With AM05, we obtain for tetragonal RhPt₃Zn₄ (P4/mmm) (remark: doubtful: it includes the strain energy of another functional's geometry) an E_f of -0.52 eV per atom.
With HSE, we obtain for beta-sodium disulfide an E_f of -0.91 eV per atom. In experiments on NaS (P63/mmc), the formation enthalpy is -398 kJ/mol for Na2S2, or -1.03 eV/atom (powder, 298.15 K, experimental value quoted from the National Bureau of Standards tables).